Calculated properties

rutile OsO$_2$ by PBE => volume per atom 10.8 Å³/atom [measured: volume = 10.75 Å³/atom (diffraction)]
Al$_2$AsSb (space group P$\bar{4}$m2), biaxial ε$_∥$ = +1%, (001) plane by rSCAN (remark: without LO-TO splitting) => highest optical phonon frequency at Γ 358 cm-1